Q: What does MACE-MPA-0 (machine-learned potential) give for BaCaO2 [R-3m] (remark: doubtful: the cell is unstable against strain in DFT)?
A: The C11 is 38.11 GPa, the C12 is 18.25 GPa, the C13 is 15.46 GPa, the C33 is 128.7 GPa and the C44 is -50.91 GPa.

Task: estimate the GGA-PBEsol result for InPNi2O6 [R3].
Answer: calculated energy band gap 0.9 eV

Task: estimate the GGA-PBEsol result for Zr4CN3 [Pm-3m].
Answer: Poisson's ratio (Voigt–Reuss–Hill average) 0.238, longitudinal wave velocity of the polycrystalline aggregate 8.186 km s⁻¹, speed of sound (shear waves, polycrystal) 4.798 km s⁻¹ and elastic Debye temperature θD 691.0 K

Q: What does LDA give for trigonal MgZn3O4 [P3m1, no. 156] (-2% (0001) biaxial strain)?
A: The electron band mass is 0.20 m_0.

In experiments on FeNi3 (Cu3Au type, Pm-3m), the saturation moment per atom is 1.2 μB (ordered, approximate).
Q: What does WC give for orthorhombic FeNi3 [Pmmm, no. 47]?
A: The net spin moment is 1.1 μB/atom.

Task: estimate the r²SCAN result for In5GaP6 [P31m].
Answer: K0 71 GPa

Task: estimate the r²SCAN result for hexagonal KLiMnF4 [P63, no. 173].
Answer: highest spin magnetic moment among all atomic sites 4.540 Bohr magnetons

Experiment gives unstrained CdCO3 (R-3c) a highest zone-centre phonon of 1393 cm⁻¹ (powder, Raman at ambient conditions).
Task: estimate the GGA-PBEsol result for otavite (cadmium(II) carbonate) (+4.5% (0001) biaxial strain) (remark: without LO-TO splitting).
Answer: highest phonon wavenumber at q = 0 (without LO–TO splitting) 1359 cm⁻¹

Q: What does HSE06@PBE give for hexagonal SiSbAsO7 [P63, no. 173] (+2.4% biaxial (11-20) strain at constant perpendicular cell length)?
A: The calculated smallest direct gap is 3.577 eV.

Q: What does GGA-PBE give for tetragonal MgZn4O5 [I-4m2, no. 119] (-4.5% biaxial (100) strain at constant perpendicular cell length)?
A: The avg. NN distance rNN is 1.938 Å, the shortest Zn–neighbor distance in the first coordination shell is 1.944 Å and the longest center-to-vertex distance in the Zn coordination polyhedron is 1.952 Å.

Q: What does GGA-PBEsol give for orthorhombic Ti2SiGe [Pmmm, no. 47]?
A: The average Fermi velocity is 3.945 10⁵ m/s.

Q: What does PET-OMAD-S (machine-learned potential) give for SiGe [P3m1]?
A: The volume is 21 Å³/atom.

Task: estimate the GGA-PBE result for orthorhombic Nb2ZrO6 [Immm, no. 71].
Answer: density 6.453 g/cm³, avg. NN distance rNN 2.168 Å, lattice constant a 3.577 Å, b-axis lattice constant 5.025 Å, c lattice constant 10.68 Å and mean distance between the niobium site and the 8 closest atoms 2.170 Å

Q: What does PET-OMat-S (machine-learned potential) give for cubic LaYAl4 [F-43m, no. 216]?
A: The volume is 22 Å³/atom.

Q: What does LAK give for PbHfO3 [Pm-3m] (on the lattice of PbTiO3)?
A: The electron band mass is 0.28 m_0.

Task: estimate the MACE-MPA-0 (machine-learned potential) result for orthorhombic Al2B2N3P [Amm2, no. 38].
Answer: E_f -0.5 eV/atom